Calculated properties

[r²SCAN] CaBiTiNbO6 (space group R3): mean interband contribution to Im ε between 800 and 2500 nm = 14.4, volume-normalized absorption cross-section of a small spherical particle in water, averaged over λ = 700–1350 nm = 17.7 μm² per μm³, volume-normalized absorption cross-section of a small spherical particle in water, averaged over λ = 400–700 nm = 14.4 μm² per μm³
[HSE06+D3] orthorhombic silver(I) nitrate (AgNO3) (space group #19): atomic volume = 13 Å^3/atom; vs experiment: AgNO3 (Pbca): volume = 12.97 Å³/atom (diffraction)
[r2SCAN+rVV10] RbTlSe (space group R3m): compression modulus = 19 GPa
[derived from displacements and Berry phases for the dielectric response (r2SCAN+U)] triclinic ferric vanadate (FeVO4) (space group #2): lowest polar phonon frequency = 189 1/cm
[PBE0, of the electrons alone, at long wavelengths] LiScTi2O6 (space group R-3): birefringence = 0.522, refr. index = 1.983
[r²SCAN] tetragonal Ca5Fe2N4 (space group #130): enthalpy of formation = -0.8 eV/atom
[r2SCAN+rVV10] rhombohedral Sn2AsTe(10-14) (space group #166): E_surf = 0.4 J/m²
[r²SCAN] tetragonal BiSc4Si2O4(103) (space group #139): E_surf = 0.9 J/m²